BEEF-vdW gives half-Heusler LuPtBi a lattice constant a of 6.728 angstrom. When it is measured, a = 6.58 Å (half-Heusler (MgAgAs type), single crystal, X-ray diffraction). revPBE gives tetragonal Nb5Ge3 a lattice constant a of 10.257 angstrom and a c-axis length of 5.186 angstrom. In experiments on it, a = 10.14, c = 5.15 Å (W5Si3 type, phase composition given as NbGe0.54). vdW-DF2 gives filled skutterudite LaOs4Sb12 a lattice constant a of 9.757 angstrom. Measurements on LaOs4Sb12 (Im-3) find a = 9.309 Å (filled skutterudite, powder X-ray diffraction). optB88-vdW predicts that L12 CrPt3 has a lattice constant a of 3.919 angstrom. Experimentally, CrPt3 (Pm-3m) has a = 3.873 Å (diffraction). r2SCAN+D3 gives B2S3-I a lattice constant a of 3.977 angstrom, a lattice parameter b of 10.725 angstrom, a c-axis length of 18.722 angstrom and a unit cell parameter beta of 97.66 deg. MS2 predicts that V5Si3 (space group #140) has a lattice constant a of 9.344 angstrom and a c-axis length of 4.688 angstrom. In the lab, it shows a = 9.431, c = 4.756 Å (tetragonal). vdW-DF3-opt2 predicts that BaTiSi3O9 (space group #188) has a lattice constant a of 6.654 angstrom and a c-axis length of 9.833 angstrom. Experiment gives it a = 6.61, c = 9.72 Å (benitoite). r²SCAN gives D03 Fe3Ga a lattice constant a of 5.789 angstrom. Experiment gives it a = 5.812 Å.